First-principles data

Compound, Symmetry, Case, Theory, Result, expt.
monoclinic GaB3NPAs2, #8, -, PBEsol0, calculated Eg 1.76 eV, -
CuAl2AsSe2, I-4m2, -, DFT (r2SCAN), calculated minimum vertical band gap 1.155 eV, -
hexagonal chromium titanium aluminum carbide (TiCr2AlC2), #194, +2% axial strain in the [0001] direction, MACE-MPA-0 (machine-learned potential), cell volume per atom 10.8 A^3/atom, -
orthorhombic Hg3SnSe2Te2, #35, -, BEEF-vdW, enthalpy of formation -0.08 eV per atom, -
cubic PbZn3Te4, #221, -, MACE-MPA-0 (machine-learned potential), longitudinal sound speed in the polycrystalline material 3.181 km/s; isotropic aggregate VS 1.690 km/s; Debye temperature from elastic constants 186.4 K, -
hexagonal strontium digallide (SrGa2), #191, -, DFT (r2SCAN), lowest optical phonon frequency at Γ (imaginary shown as negative) 72.07 cm-1, -
monoclinic LiH3O2, #12, -, HSE06+D3, cell volume per atom 7.3 A^3/atom, volume 7.59 Å³/atom (diffraction)
tetragonal TlIn4Sc5, #123, -, DFT (r2SCAN), density of states within about 0.2 eV of the Fermi energy 0.844 states/eV per atom, -
AgCNS, C2/c, +6.75% shear strain between [100] and [010], DFT (r2SCAN), CBM effective mass 0.75 m0, -
monoclinic Cd4Al2Sr3, #12, -, DFT-PBEsol, calculated Eg 0.00 eV, -
orthorhombic Cu3Ni2, #71, +1% equibiaxial strain in (100), hybrid DFT (HSE06), calculated Eg 0.00 eV, -
rhombohedral CClN, #160, -, r2SCAN+D3(BJ)+SOC, enthalpy of formation 0.29 eV per atom, -